{"formula": "Fe3Co2Pd", "sg": "P-3m1", "xc": "MACE-MPA-0 (machine-learned potential)", "shear modulus (Hill average) [GPa]": 67.49, "Young's modulus (Hill average) [GPa]": 181.1, "elastic constant C11 [GPa]": 317.8, "elastic constant C12 [GPa]": 142.5, "elastic constant C13 [GPa]": 112.2, "elastic constant C33 [GPa]": 342.8}
{"formula": "RuIr₃O₈", "sg": "C2/m, #12", "xc": "LDA", "density of states within about 0.4 eV of the Fermi level [states/eV per atom]": 0.452}
{"formula": "Zr₂Mo₃C₃Sn₂", "sg": "P3m1, #156", "xc": "PET-MAD-S 1.6 (machine-learned potential)", "remark": "doubtful: it includes the strain energy of another functional's geometry", "formation energy [eV/atom]": 0.49}
{"formula": "HfMo₃N₄", "sg": "C2/m, #12", "case": "[100] axis strained uniaxially by +2.4%", "xc": "PBE", "lattice constant a [Å]": 12.76, "lattice constant b [Å]": 2.919, "lattice constant c [Å]": 5.018, "density [g/cm³]": 10.16, "mean distance to the nearest neighbour [Å]": 2.197, "shortest distance from Mo to its first shell of neighbours [Å]": 2.175}
{"formula": "W₃MoS₃Se₅", "sg": "P3m1, #156", "case": "[11-20] axis strained uniaxially by -1%", "xc": "PBE+D3(BJ)", "mean transverse strain [%]": 0.167}
{"formula": "GeSi₄", "sg": "R3m, #160", "case": "ε = +3% along [11-20], all other strain components zero", "xc": "PBE", "calculated band gap [eV]": 0.45, "experiment": "Si0.8Ge0.2 (alloy, amorphous): optical gap = 1.62 eV (film, hydrogenated (a-Si1-xGex:H), glow discharge)"}
{"formula": "NaAg₂", "sg": "Fd-3m, #227", "xc": "PBE", "volume [Å³/atom]": 21.5, "experiment": "volume = 20.72 Å³/atom (diffraction)"}
{"formula": "Pd₃Ni₅", "sg": "Pm, #6", "case": "biaxially strained by +2.4% in the (001) plane", "xc": "LDA", "density of states within about 0.2 eV of the Fermi level [states/eV per atom]": 2.025, "spin polarisation near the Fermi level [%]": -78.69, "largest spin moment on one atom [μB]": 0.723}
{"formula": "layered LCO", "xc": "PBE0", "calculated band gap [eV]": 4.85}
{"formula": "CuAl₂B₆", "sg": "R-3m, #166", "xc": "MACE-MPA-0 (machine-learned potential)", "formation energy [eV/atom]": 0.08}
{"formula": "Mo₃ReS₄Se₄", "sg": "P3m1, #156", "case": "biaxially strained by -2.25% in the (0001) plane", "xc": "vdW-DF2", "density of states within about 0.4 eV of the Fermi level [states/eV per atom]": 0.251, "spin polarisation near the Fermi level [%]": 7.41, "largest spin moment on one atom [μB]": 0.183}
{"formula": "Pt₂GeNi", "sg": "Pmn2₁, #31", "xc": "PET-OMat-S (machine-learned potential)", "volume [Å³/atom]": 15.2}
{"formula": "Sc₂InGaO₆", "sg": "P-3m1, #164", "case": "biaxially strained by -0.8% in the (0001) plane", "xc": "PBEsol", "volume [Å³/atom]": 12.0}
{"formula": "Co₄GeSi₃", "sg": "R3, #146", "xc": "r2SCAN", "remark": "doubtful: it includes the strain energy of another functional's geometry", "formation energy [eV/atom]": -0.36}
{"formula": "GaN", "sg": "P63/mmc", "xc": "rev-vdW-DF2", "remark": "doubtful", "lattice constant c [Å]": 7.049}
{"formula": "lead metastannate", "sg": "Amm2, #38", "xc": "PBE", "remark": "without LO-TO splitting", "highest zone-center phonon frequency [cm-1]": 606}
{"formula": "L12 NbZn₃", "xc": "LDA+SOC", "density of states within about 0.2 eV of the Fermi level [states/eV per atom]": 0.340, "mean Fermi velocity [10⁵ m/s]": 5.531}
{"formula": "La₂ScAlO₆", "sg": "P-6m2, #187", "xc": "MACE-MPA-0 (machine-learned potential)", "lowest optical phonon at the zone centre (negative if imaginary) [cm⁻¹]": -162.6}
{"formula": "raspite-type PWO", "case": "[100] axis strained uniaxially by +1%", "xc": "PET-OMat-S (machine-learned potential)", "volume [Å³/atom]": 16.0, "experiment": "unstrained PbWO4 (P21/c): volume = 14.89 Å³/atom (diffraction)"}
{"formula": "TiSnS₂Se₂", "sg": "Pm, #6", "case": "in the ZrSnS₂Se₂ lattice", "xc": "rev-vdW-DF2", "density of states within about 0.2 eV of the Fermi level [states/eV per atom]": 0.212}
{"formula": "Hg₃STe₂", "sg": "I-4m2, #119", "xc": "LAK", "calculated band gap [eV]": 0.00}
{"formula": "ReMoS₂Te₂", "sg": "P3m1, #156", "case": "biaxially strained by -2% in the (0001) plane", "xc": "PBE+D3(BJ)", "volume [Å³/atom]": 19.4}
{"formula": "Cu₆TaNbTe₈", "sg": "P-42m, #111", "xc": "HSE06", "calculated band gap [eV]": 1.59}
{"formula": "GeSiC", "sg": "Imm2, #44", "xc": "GFN1-xTB (tight binding)", "density of states within about 0.2 eV of the Fermi level [states/eV per atom]": 0.054}